Calculated properties

We ran Boltzmann equation in r2SCAN on Sm4PdO7 (space group No. 2) and found that its relative coherence contribution to the lattice thermal conductivity at room temperature (BTE, r2SCAN) is 12.31 %, its κ_L,max/κ_L,min at room temperature (r2SCAN, BTE) is 1.30, its r2SCAN BTE phonon thermal conductivity κ_ph in the direction of poorest heat conduction at room temperature is 3.43 W/m·K, its r2SCAN BTE mode-averaged phonon linewidth normalized by frequency at room temperature is 2.44 % and its lattice thermal conductivity (κ_xx + κ_yy + κ_zz)/3 at room temperature in r2SCAN is 3.96 W/m·K.
We ran evGW0 from r2SCAN on ordered Mg0.25Zn0.75Te (space group No. 121) and found that its minimum direct band gap (evGW0) is 2.91 eV. In experiments on Mg0.25Zn0.75Te (alloy, F-43m), the band gap is 2.4 eV (UV-vis-NIR transmittance).
We ran DFT-HSE06 on Cu2CdSiSeS3 (space group Cm) and found that its theoretical energy gap is 2.11 eV.
We ran an optimally tuned hybrid with spin-orbit coupling on Mg2HgTe3 (space group Imm2) and found that its theoretical energy gap is 2.15 eV.
When InSbSe (space group No. 62) is calculated with rev-vdW-DF2, the net magnetization is 0.00 Bohr magnetons per atom.
When zinc-blende AlAs (space group F-43m) is calculated with strained cells' levels (r2SCAN, without spin-orbit coupling), the hole deformation potential is 2.3 eV.
We ran DFT-r2SCAN on the VIrBe4 (111) surface (space group No. 216) and found that its γ_surf is 2.63 J/m2.
We ran r2SCAN+rVV10 on ZnBe3Te4 (space group No. 121) (temperature: 300) and found that its κ_ph ∥ c (300 K, BTE, r2SCAN) is 21.30 W/m·K.
When Y2CoSi2 (space group No. 12) is calculated with r2SCAN, from the Fermi surface, the ⟨ħω_p⟩ is 2.20 eV.
When Sc2MgN (space group P63/mmc) is calculated with DFT-r2SCAN, the E_form is -1.07 eV atom⁻¹.
When Ag2ZnGeTeS3 (space group Cm) is calculated with DFT-HSE06, the theoretical energy gap is 1.05 eV.
When the (310) surface of Sr3Cu4Zn4 (space group Immm) is calculated with DFT-r2SCAN, the γ_surf is 0.77 J/m2.